Calculated properties

Compound & Space group & System & lab value & Theory & Remark & Result \\
\hline
LuGaAl$_2$O$_6$ & R3, rhombohedral & - & - & DFT (PBE) & - & density ρ 6.508 g/cm3; ⟨d$_{NN}$⟩ 1.930 Å; unit-cell parameter a 5.107 Å; cell length c 13.38 Å; mean Ga-site bond distance (CN = 6) 2.048 Å \\
Sb & Pm$\bar{3}$m, cubic & - & a = 3.16 Å (diffraction); Sb (rhombohedral, R-3m): density 6.7 g/cm³ (293 K) & r2SCAN meta-GGA & - & density ρ 6.826 g/cm3; ⟨d$_{NN}$⟩ 3.094 Å; unit-cell parameter a 3.094 Å; mean Sb-site bond distance (CN = 6) 3.094 Å \\
cubic perovskite BaTiO$_3$ & - & uniaxial [001] strain of +3% & unstrained BaTiO3 (cubic perovskite, Pm-3m): density 6 g/cm³ (approximate) & DFT (PBEsol) & - & density ρ 6.041 g/cm3; ⟨d$_{NN}$⟩ 2.155 Å; distance from barium to the closest atom in its first coordination shell 2.795 Å; longest Ba–X distance (X = first-shell neighbor) 2.848 Å; average strain perpendicular to the loading direction -0.723 % \\
Pt$_3$IrSi$_4$ & Pm, monoclinic & - & - & DFT (PBE) & - & density ρ 12.24 g/cm3; ⟨d$_{NN}$⟩ 2.426 Å; unit-cell parameter a 5.552 Å; length of lattice vector b 3.610 Å; cell length c 6.022 Å; interaxial angle β in the conventional cell 90.37 deg \\
ScAuZr$_2$O$_6$ & I$\bar{4}$2m, tetragonal & - & - & DFT (PBEsol) & - & density ρ 6.951 g/cm3; ⟨d$_{NN}$⟩ 2.147 Å; unit-cell parameter a 5.446 Å; cell length c 8.382 Å; mean Au-site bond distance (CN = 20) 3.098 Å \\
AuPd$_4$In$_3$ & P$\bar{6}$m2, hexagonal & - & - & DFT (PBEsol) & - & density ρ 11.09 g/cm3; ⟨d$_{NN}$⟩ 2.776 Å; unit-cell parameter a 2.978 Å; cell length c 18.86 Å; mean Pd-site bond distance (CN = 12) 2.866 Å \\
LiAg$_3$Cl$_4$ & P$\bar{4}$3m, cubic & - & - & DFT (PBE) & - & density ρ 3.791 g/cm3; ⟨d$_{NN}$⟩ 2.486 Å; unit-cell parameter a 5.915 Å; mean Li-site bond distance (CN = 4) 2.408 Å \\
Rh2CdSn & Fm-3m & - & - & DFT (PBEsol) & doubtful & density ρ 11.24 g/cm3 \\
CsInSeTe & Fmmm, orthorhombic & - & - & DFT (PBE) & - & density ρ 4.868 g/cm3; ⟨d$_{NN}$⟩ 2.980 Å; unit-cell parameter a 7.457 Å; length of lattice vector b 12.47 Å; cell length c 13.33 Å; mean In-site bond distance (CN = 4) 2.764 Å \\
Ta$_2$O$_5$ & Pbam, orthorhombic & - & Ta2O5 (phase not stated): density 8.2 g/cm³ (given as specific gravity) & DFT (PBEsol) & - & density ρ 6.025 g/cm3; ⟨d$_{NN}$⟩ 1.864 Å; unit-cell parameter a 5.703 Å; length of lattice vector b 11.96 Å; cell length c 3.572 Å; mean Ta-site bond distance (CN = 4) 1.896 Å \\
YBi$_2$ & Cmce, orthorhombic & - & - & DFT (PBEsol) & - & density ρ 9.591 g/cm3; ⟨d$_{NN}$⟩ 3.139 Å; unit-cell parameter a 6.395 Å; length of lattice vector b 6.275 Å; cell length c 17.50 Å; average distance from the Bi site to its first coordination shell 3.469 Å \\
Ti$_2$NbCu$_3$ & P3m1, trigonal & - & - & DFT-LDA & - & density ρ 7.654 g/cm3; ⟨d$_{NN}$⟩ 2.607 Å; unit-cell parameter a 2.670 Å; cell length c 13.33 Å; mean Nb-site bond distance (CN = 12) 2.765 Å \\
Cr$_3$Ir & Pm$\bar{3}$n, cubic & uniaxial [110] strain of +1.6% & - & r2SCAN meta-GGA & - & density ρ 11.79 g/cm3; ⟨d$_{NN}$⟩ 2.361 Å; distance from chromium to the closest atom in its first coordination shell 2.291 Å; longest Cr–X distance (X = first-shell neighbor) 2.864 Å; average strain perpendicular to the loading direction -0.556 % \\
CuFeSeTe & Pmm2, orthorhombic & - & - & rev-vdW-DF2 & - & density ρ 6.429 g/cm3; ⟨d$_{NN}$⟩ 2.459 Å; unit-cell parameter a 3.792 Å; length of lattice vector b 3.808 Å; cell length c 5.831 Å; mean Cu-site bond distance (CN = 8) 2.596 Å \\
TiHfO4 & F-43m & +0.5% biaxial strain in the (001) plane & unstrained TiHfO4 (Pbcn): density 7.21 g/cm³ & DFT (PBEsol) & - & density ρ 3.002 g/cm3; ⟨d$_{NN}$⟩ 1.826 Å; distance from hafnium to the closest atom in its first coordination shell 1.931 Å; longest Hf–X distance (X = first-shell neighbor) 1.931 Å; out-of-plane strain normal to (001) -0.793 % \\
SiH$_4$ & Cmcm, orthorhombic & - & - & DFT (PBEsol) & - & density ρ 1.567 g/cm3; ⟨d$_{NN}$⟩ 1.057 Å; unit-cell parameter a 3.716 Å; length of lattice vector b 9.305 Å; cell length c 3.938 Å; mean Si-site bond distance (CN = 3) 2.097 Å \\
BiAsS$_2$ & P3m1, trigonal & - & - & PBE+D3(BJ) & - & density ρ 6.201 g/cm3; ⟨d$_{NN}$⟩ 2.673 Å; unit-cell parameter a 3.874 Å; cell length c 21.52 Å; average distance from the S site to its first coordination shell 2.786 Å \\
Al2AsSb & F-43m & -0.5% biaxial strain in the (001) plane & - & DFT (PBEsol) & - & density ρ 4.015 g/cm3; ⟨d$_{NN}$⟩ 2.525 Å; distance from aluminum to the closest atom in its first coordination shell 2.491 Å; longest Al–X distance (X = first-shell neighbor) 2.634 Å; out-of-plane strain normal to (001) 0.500 % \\
Mg$_2$Cu$_3$O$_5$ & I$\bar{4}$m2, tetragonal & under 12 GPa & - & DFT (PBE) & - & density ρ 5.322 g/cm3; ⟨d$_{NN}$⟩ 1.931 Å; mean Cu-site bond distance (CN = 4) 1.930 Å \\
Mg3SeTe2 & C222 & - & - & r2SCAN meta-GGA & - & density ρ 4.076 g/cm3; ⟨d$_{NN}$⟩ 2.727 Å; unit-cell parameter a 4.398 Å; length of lattice vector b 7.349 Å; cell length c 10.26 Å; mean Mg-site bond distance (CN = 4) 2.757 Å \\
Zn4PTe2Br & Pmm2 & - & - & DFT (PBE) & - & density ρ 4.760 g/cm3; ⟨d$_{NN}$⟩ 2.459 Å; unit-cell parameter a 4.215 Å; length of lattice vector b 8.724 Å; cell length c 5.954 Å; average distance from the Zn site to its first coordination shell 2.471 Å \\
TiP-type MoC & - & - & a = 2.932, c = 10.97 Å (γ', TiP type, probably stabilised by oxygen or other impurities); MoC (phase not stated): density 8.78 g/cm³ (293 K, theoretical, from lattice parameters) & DFT (PBEsol) & - & density ρ 8.749 g/cm3; ⟨d$_{NN}$⟩ 2.181 Å; unit-cell parameter a 2.893 Å; cell length c 11.31 Å; mean C-site bond distance (CN = 6) 2.188 Å \\
WTi2VSe8 & Cmm2 & - & - & r2SCAN meta-GGA & - & density ρ 5.973 g/cm3; ⟨d$_{NN}$⟩ 2.489 Å; unit-cell parameter a 8.613 Å; length of lattice vector b 8.713 Å; cell length c 7.129 Å; mean Se-site bond distance (CN = 3) 2.526 Å \\
NaBiSe$_2$ & R$\bar{3}$m, rhombohedral & - & NaBiSe2 (NaCl type, disordered cations, Fm-3m): density 6.4 g/cm³ (powder, pycnometer) & DFT (PBE) & - & density ρ 5.860 g/cm3; ⟨d$_{NN}$⟩ 3.000 Å; unit-cell parameter a 4.232 Å; cell length c 21.37 Å; mean Bi-site bond distance (CN = 6) 2.977 Å \\
1T-TiSe2 & P-3m1 & - & density 5.26 g/cm³ (hexagonal), a = 3.536, c = 6.021 Å (powder X-ray diffraction) & PBE+D3(BJ) & - & density ρ 5.558 g/cm3; ⟨d$_{NN}$⟩ 2.541 Å; unit-cell parameter a 3.482 Å; cell length c 5.857 Å; mean Se-site bond distance (CN = 3) 2.541 Å \\
ordered Sn$_{0.25}$Si$_{0.75}$ & P3m1, trigonal & - & - & DFT (PBEsol) & - & density ρ 3.628 g/cm3; ⟨d$_{NN}$⟩ 2.415 Å; unit-cell parameter a 4.011 Å; cell length c 6.665 Å; mean Sn-site bond distance (CN = 4) 2.541 Å \\
LiTaO$_3$ & Pnma, orthorhombic & - & LiTaO3 (trigonal, R3c): density 7.45 g/cm³ (single crystal, 298 K) & DFT (PBEsol) & - & density ρ 7.760 g/cm3; ⟨d$_{NN}$⟩ 1.923 Å; unit-cell parameter a 5.069 Å; length of lattice vector b 8.493 Å; cell length c 4.690 Å; shortest interatomic distance involving Ta 1.919 Å \\
ZnSbS & Pnma & - & - & r2SCAN meta-GGA & - & density ρ 4.658 g/cm3; ⟨d$_{NN}$⟩ 2.440 Å; unit-cell parameter a 13.40 Å; length of lattice vector b 3.928 Å; cell length c 5.939 Å; mean Sb-site bond distance (CN = 4) 2.859 Å \\
InCuO & Cmme, orthorhombic & under 3 GPa & - & DFT (PBEsol) & - & density ρ 7.034 g/cm3; ⟨d$_{NN}$⟩ 1.993 Å; distance from indium to the closest atom in its first coordination shell 2.292 Å; longest In–X distance (X = first-shell neighbor) 2.292 Å \\
TlSbO$_3$ & R$\bar{3}$, rhombohedral & - & a = 5.315, c = 21.514 Å (powder, X-ray diffraction) & r2SCAN meta-GGA & - & density ρ 6.883 g/cm3; ⟨d$_{NN}$⟩ 2.108 Å; unit-cell parameter a 5.332 Å; mean Tl-site bond distance (CN = 6) 3.091 Å \\
Ge$_4$SSe$_2$Te & Pmmm, orthorhombic & - & - & DFT (PBEsol) & - & density ρ 5.747 g/cm3; ⟨d$_{NN}$⟩ 2.749 Å; unit-cell parameter a 3.953 Å; length of lattice vector b 5.632 Å; cell length c 7.893 Å; mean Ge-site bond distance (CN = 6) 2.802 Å \\
WTaS2Se2 & P3m1 & - & - & PBE+D3(BJ) & - & density ρ 8.400 g/cm3; ⟨d$_{NN}$⟩ 2.479 Å; unit-cell parameter a 3.290 Å; cell length c 12.38 Å; mean Ta-site bond distance (CN = 6) 2.514 Å \\